| Crystal | Symmetry | System | Method | Volume [Å³/atom] | measured |
|---|---|---|---|---|---|
| Zr | #225 | - | GGA-PBE | 23.2 | Zr (Im-3m): volume 23.72 Å³/atom (diffraction) |
| NaPb<sub>3</sub> | #123 | (110)-plane biaxial strain: -1.5% | r²SCAN | 29.0 | unstrained NaPb3 (Pm-3m): volume 29.13 Å³/atom (diffraction) |
| Li<sub>2</sub>TiO<sub>3</sub> | #71 | - | PET-MAD-S 1.6 (machine-learned potential) | 8.5 | Li2TiO3 (C2/c): volume 8.86 Å³/atom (diffraction) |
| FeCoMn<sub>2</sub> | #216 | (111)-plane biaxial strain: +1% | MEAM (force field) | 11.9 | - |
| Pd<sub>2</sub>AuBi | #225 | - | DFT-LDA | 17.3 | - |
| HfGeSi2O8 | C2 | - | MACE-MPA-0+D3(BJ) (machine-learned potential) | 16.0 | - |
| FeCoMnNi | Pmmm | -2% uniaxial strain along [100] | MEAM (force field) | 11.5 | - |
| W3Mo2 | Fmmm | +1% biaxial strain in the (001) plane | GGA-PBEsol | 15.8 | - |
| LiAlSn<sub>2</sub>O<sub>6</sub> | #146 | (0001)-plane biaxial strain: +1.2% | GGA-PBEsol | 10.8 | - |
| InAl<sub>2</sub>N<sub>3</sub> | #8 | - | PET-OMat-S (machine-learned potential) | 12.3 | - |
| InBN<sub>2</sub> | #156 | under 4 GPa pressure | GGA-PBE | 10.5 | - |
| SiO<sub>2</sub> | #182 | - | PBEsol+D3(BJ) | 14.7 | SiO2 (P3221): volume 12.56 Å³/atom (diffraction) |
| ordered Mg<sub>0.5</sub>Zn<sub>0.5</sub>GeO<sub>3</sub> | #146 | +1.2% [11-20] uniaxial strain | MACE-MPA-0 (machine-learned potential) | 10.3 | - |
| Ni<sub>3</sub>GeSi<sub>2</sub> | #6 | - | SevenNet-0 (machine-learned potential) | 12.3 | - |
| baddeleyite (ZrO<sub>2</sub>) | - | - | GGA-PBEsol | 11.6 | volume 11.88 Å³/atom (diffraction) |
| PbSrHf<sub>2</sub>O<sub>6</sub> | #123 | - | GGA-PBEsol | 14.0 | - |
| ordered CdSe<sub>0.2</sub>Te<sub>0.8</sub> | #160 | (0001)-plane biaxial strain: -0.8% | bond-order (force field) | 32.3 | - |
| CdSc<sub>2</sub>Te<sub>4</sub> | #82 | -1.5% [001] uniaxial strain | GGA-PBE | 37.9 | - |
| PbSrTi<sub>2</sub>O<sub>6</sub> | #99 | - | SevenNet-0 (machine-learned potential) | 12.6 | - |
| cubic WO<sub>3</sub> | - | - | LAK | 13.9 | WO3 (P21/c): volume 13.24 Å³/atom (diffraction) |
| Ba3Ti2ZrO9 | Cmmm | -0.8% biaxial strain in the (001) plane | PET-OMat-S+D3(BJ) (machine-learned potential) | 13.4 | - |
| ordered Sc<sub>0.5</sub>Al<sub>0.25</sub>In<sub>0.25</sub>N | #47 | - | GGA-PBEsol | 10.9 | - |
| HfWO<sub>5</sub> | #51 | - | CHGNet 0.3.0 (machine-learned potential) | 13.0 | - |
| rutile TiO<sub>2</sub> | #136 | +4.5% [110] uniaxial strain | Buckingham (force field) | 10.4 | unstrained TiO2 (P42/mnm): volume 10.39 Å³/atom (300 K, diffraction) |